First-principles data

compound; symmetry; case; experiment; theory; remark; result
tetragonal Ba-Sn compound Ba₃Sn₂; P4₃2₁2, #96; -0.5% uniaxial strain along [001]; -; r2SCAN; -; atomic volume 40.0 Å^3/atom
α-stannous oxide; -; -; bulk modulus = 35 GPa (powder, energy-dispersive X-ray diffraction under pressure); r2SCAN+rVV10; -; incompressibility 46 GPa
trigonal ZrSSe; P3m1, #156; -; -; optB88-vdW; -; atomic volume 24.4 Å^3/atom
hexagonal Ti-Mo-Ru compound TiMoRu₆; P6̄m2, #187; +1.6% biaxial strain in the (11-20) plane; -; PBEsol; -; atomic volume 14.0 Å^3/atom
monoclinic magnesium cadmium zinc oxide Mg₃CdZn₄O₈; Pm, #6; +2% uniaxial strain along [001]; -; PBEsol; -; "lattice parameter a 5.605 Å; lattice constant b 3.265 Å; c 11.09 Å; density 4.793 g/cm^3; average nearest-neighbor distance 1.986 Å; shortest Mg–X distance (X in the first shell) 1.966 Å"
MgCdZnO3; P3m1; +2% biaxial strain in the (11-20) plane; -; PBEsol; doubtful; static dielectric constant ε_0 22.1
cubic elemental iron (Fe); Fm3̄m, #225; -; "a = 3.591 Å (γ, fcc, 295 K); Fe (Im-3m): density = 7.874 g/cm³ (at STP)"; PBEsol; -; "density 9.384 g/cm^3; average nearest-neighbor distance 2.409 Å; lattice parameter a 3.406 Å; mean bond length between the Fe site and its 12 nearest neighbours 2.409 Å"
monoclinic ordered Zr₀.₂₅Ti₀.₇₅O₂; Pm, #6; -; -; PBE; -; direction-averaged hole mass m_h (harmonic mean) 4.445 m₀
tetragonal zirconium orthosilicate (ZrSiO₄); P4̄2₁m, #113; -; ZrSiO4 (I41/amd): volume = 10.93 Å³/atom (diffraction); rigid-ion Morse (force field); -; atomic volume 10.5 Å^3/atom
rhombohedral scandium gallium aluminum sulfide Sc₂GaAlS₆; R3, #146; -2% uniaxial strain along [0001]; -; B3LYP; -; theoretical lowest direct bandgap 3.239 eV
trigonal tungsten molybdenum chromium nitride WMo₂CrN₄; P3m1, #156; -1.5% uniaxial strain along [0001]; -; PET-OMat-S (machine-learned potential); -; "strain energy per atom 3.976 meV/atom; stress along the uniaxial loading direction (positive for tension) -9.170 GPa"
monoclinic titanium tantalum silicide Ti₃TaSi₈; Cm, #8; -; -; r2SCAN; -; atomic volume 14.3 Å^3/atom
tetragonal MgLa₂GeO₆; P4/mmm, #123; -; -; PBEsol; -; atomic volume 11.5 Å^3/atom
monoclinic ordered Sn₀.₅Ge₀.₅O₂; P2/c, #13; -2% biaxial strain in the (001) plane; -; SCAN; -; theoretical lowest direct bandgap 1.955 eV
rhombohedral MoSTe; R3m, #160; +2% uniaxial strain along [1-100]; -; rVV10; -; "strain energy per atom 3.673 meV/atom; stress along the uniaxial loading direction (positive for tension) 2.649 GPa"
cubic Cu-Ir-Ga compound Cu₂IrGa; Fm3̄m, #225; at 20 GPa; -; PBEsol; -; "lattice parameter a 5.745 Å; density 13.63 g/cm^3; average nearest-neighbor distance 2.488 Å; shortest Ir–X distance (X in the first shell) 2.488 Å; longest Ir bond length in the first coordination shell 2.488 Å; volume strain ε_V -7.791 %"
orthorhombic bismuth trisulfide (Bi₂S₃); Pnma, #62; +1% uniaxial strain along [010]; Bi2S3 (Pnma): electron mass = 0.76 m_e (polycrystal, 3.4e+19 carriers per cm³, 295 K); LDA; -; CBM effective mass 0.40 m₀
cubic manganese ruthenium silicide MnRu₂Si; Fm3̄m, #225; on the lattice of MnFe2Si; -; PBEsol; -; theoretical bandgap 0.00 eV
monoclinic ordered W₀.₆Mo₀.₄C; Cm, #8; +1.5% biaxial strain in the (100) plane, other dimensions held; -; PBEsol; -; "density of electronic states g(E) within roughly 0.2 eV on either side of the Fermi level 0.179 states/eV per atom; strain energy per atom 13.20 meV/atom; ⟨σ_∥⟩ (tension positive) 13.56 GPa"
rock-salt zirconium mononitride; -; -; formation enthalpy = -365.5 kJ/mol (B1); PBE+SOC; doubtful: it includes the strain energy of another functional's geometry; E_form -1.75 eV per atom
rhombohedral GeSb₂Se₄; R3̄m, #166; -; -; LDA; -; atomic volume 23.2 Å^3/atom
ordered W₀.₅Mo₀.₅S₂; -; two-dimensional (2D) nanosheet; -; r2SCAN; -; ionization potential 6.01 eV
stishovite (silicon dioxide); -; -; volume = 7.75 Å³/atom (diffraction); PET-OMat-S (machine-learned potential); -; atomic volume 8.1 Å^3/atom
indium(III) phosphide (InP); -; -1.5% biaxial strain in the (001) plane; unstrained InP (F-43m): volume = 25.41 Å³/atom (diffraction); Vashishta (force field); -; atomic volume 24.9 Å^3/atom
orthorhombic hafnium orthosilicate (HfSiO₄); F222, #22; -; HfSiO4 (hafnon, zircon type, I41/amd): density = 7 g/cm³; PBE; -; "density 3.955 g/cm^3; average nearest-neighbor distance 1.734 Å; lattice parameter a 5.123 Å; lattice constant b 10.70 Å; c 16.59 Å; mean bond length between the Hf site and its 4 nearest neighbours 1.944 Å"
hexagonal ordered AlSe₀.₂₅S₀.₇₅; P6̄m2, #187; -; -; MACE-MPA-0 (machine-learned potential); doubtful: it includes the strain energy of another functional's geometry; E_form -0.79 eV per atom
rhombohedral PbMgSeTe; R3m, #160; -; -; AM05; -; atomic volume 27.7 Å^3/atom
ordered Sn₀.₂₅Ge₀.₇₅Se; -; two-dimensional (2D) nanosheet, +1.6% biaxial strain in its plane; -; SevenNet-l3i5 (machine-learned potential); -; "strain energy per atom 2.638 meV/atom; mean normal membrane stress (tension positive) 0.573 N/m"
orthorhombic ordered PtGe₀.₂₅Si₀.₇₅; Cmc2₁, #36; -; -; TPSS; doubtful: it includes the strain energy of another functional's geometry; E_form -0.59 eV per atom
tetragonal Mn2Sb; P4/nmm; +3% uniaxial strain along [001]; unstrained Mn2Sb (P4/nmm): volume = 18.17 Å³/atom (diffraction); PBE; -; atomic volume 16.7 Å^3/atom
trigonal GaBN₂; P3m1, #156; -; -; r2SCAN; -; CBM effective mass 0.36 m₀
monoclinic lithium silver fluoride Li₄AgF₅; C2/m, #12; -; -; PBEsol; doubtful; direction-averaged hole mass m_h (harmonic mean) 5.657 m₀